Simulation summary

γ-CuI by r²SCAN+rVV10 -> volume 26.7 Å³/atom [experimental value: volume 29.08 Å³/atom (diffraction)]
IrPSe (space group Pca21) by r²SCAN+rVV10 -> formation energy -0.77 eV/atom
Cs2MoSiN4 (space group F-43m), (331) surface by r2SCAN meta-GGA -> surface energy 0.90 J/m2
GdReCo (space group Imma) by r2SCAN meta-GGA -> formation energy -0.07 eV/atom
strontium titanium tantalum oxide (Sr4TiTa3O12) (space group Cmmm) by r2SCAN meta-GGA -> shear modulus 99 GPa, Young's modulus 253 GPa
radium hafnium titanium oxide (Ra6Hf5TiO18) (space group C2/m) by r2SCAN meta-GGA -> density 9.73 g/cm³, energy above competing phases 7 meV/atom, cohesive energy 6.73 eV/atom
scandium germanide (ScGe3) (space group Cmcm), (010)-oriented surface by r2SCAN meta-GGA -> surface energy 1.06 J/m2
Sc2CuZn intermetallic (space group Fm-3m), (331)-oriented surface by r²SCAN+rVV10 -> work function 3.51 eV
terbium palladium arsenide (Tb3Pd4As4) (space group Immm) by r2SCAN meta-GGA -> plasma energy in r2SCAN 2.78 eV, resistivity at 300 K of a square wire 8 nm wide in r2SCAN 77.7 μΩ cm, phonon-limited resistivity at 77 K by Ziman's formula in r2SCAN 17.22 μΩ cm, Drude lifetime of the electrons at 300 K in r2SCAN 7.7 fs, rise of the phonon-limited resistivity with temperature at 300 K in r2SCAN 0.344 % per K, ratio of the highest to the lowest resistivity by direction in r2SCAN 2.98
LiSrP (space group P63/mmc), (10-11) surface by r²SCAN+rVV10 -> ionization potential 2.59 eV
Ag2Ti2VO6(PO4) (space group C2), (11-1)-oriented surface by r²SCAN+rVV10 -> surface energy 0.90 J/m2
(100) Th2Ge2NbN7 surface (space group P-42_1m) by r2SCAN meta-GGA -> ionization potential 5.14 eV
B2 HfRu (space group Pm-3m), spin-orbit: if heavy by the Boltzmann equation for a metal (r²SCAN, scaled by Ziman's formula, with PBEsol's spin-orbit correction) -> phonon-limited resistivity at 77 K by Ziman's formula in r2SCAN, with any correction for spin-orbit coupling 0.81 μΩ cm
(40-1) Bi3S4Br surface (space group C2/m) by r2SCAN meta-GGA (remark: perhaps lowered by a distortion) -> surface energy 0.09 J/m2
InGeTaO6 (space group P4_2nm), temperature: 300, mass of: Ge, mass: 118.7 by Boltzmann equation in r²SCAN, with Ge's mass set to 118.7 -> mean lattice thermal conductivity at 300 K by the Boltzmann equation in r2SCAN, with one element's mass changed 14.43 W/(m K), lattice thermal conductivity in its best direction at 300 K by the Boltzmann equation in r2SCAN, with one element's mass changed 14.47 W/(m K), lattice thermal conductivity in its worst direction at 300 K by the Boltzmann equation in r2SCAN, with one element's mass changed 14.34 W/(m K), ratio of the best direction's lattice thermal conductivity to the worst's at 300 K by the Boltzmann equation in r2SCAN, with one element's mass changed 1.01, mean lattice thermal conductivity with one isotope of each element at 300 K by the Boltzmann equation in r2SCAN, with one element's mass changed 14.58 W/(m K), mean width of the phonons, as a share of their frequency, at 300 K by the Boltzmann equation in r2SCAN, with one element's mass changed 1.54 %
ScSb3O6 (space group P21) by r²SCAN+rVV10 -> density 5.08 g/cm³, energy above competing phases 67 meV/atom, cohesive energy 4.97 eV/atom
ZrTaC2 (space group R-3m), wavelength: 633, thickness: 10 by DFT (PBEsol) -> mean absorption of a small sphere in water from 400 to 700 nm 12.2 μm² per μm³, mean absorption of a small sphere in water from 700 to 1350 nm 12.6 μm² per μm³, mean ε2 of the transitions between bands from 800 to 2500 nm 15.1
Sc4As3 (space group I-43d) by r2SCAN meta-GGA -> bulk modulus 91 GPa
Sr2PbTi4SnO12 (space group Imm2) by r2SCAN meta-GGA -> density 5.56 g/cm³, energy above competing phases 25 meV/atom, cohesive energy 6.11 eV/atom
strontium tungsten oxide (Sr3WO6) (space group P2_1/c), temperature: 300 by r2SCAN meta-GGA -> lattice thermal conductivity in its best direction at 300 K by the Boltzmann equation in r2SCAN 1.57 W/(m K), mean lattice thermal conductivity with one isotope of each element at 300 K by the Boltzmann equation in r2SCAN 1.46 W/(m K), share of the heat-carrying phonons' scattering that is by four-phonon collisions at 300 K by the Boltzmann equation in r2SCAN 8.1 %, free path beyond which half of the heat is carried at 300 K by the Boltzmann equation in r2SCAN 15.6 nm, lattice thermal conductivity along a at 300 K by the Boltzmann equation in r2SCAN 1.38 W/(m K), lattice thermal conductivity along b at 300 K by the Boltzmann equation in r2SCAN 1.45 W/(m K)
KAl3SnBiSb3 (space group P3m1) by HSE06 hybrid DFT -> calculated least direct gap 0.78 eV
(201) L10 PtHg surface by r2SCAN meta-GGA -> work function 4.56 eV
Li3MgHf12N16 (space group Im-3m) by r²SCAN, from the optical spectrum -> plasma energy of the free electrons 5.49 eV
Sr4Zn4Sn19 intermetallic (space group I-43m) by r2SCAN meta-GGA -> formation energy -0.22 eV/atom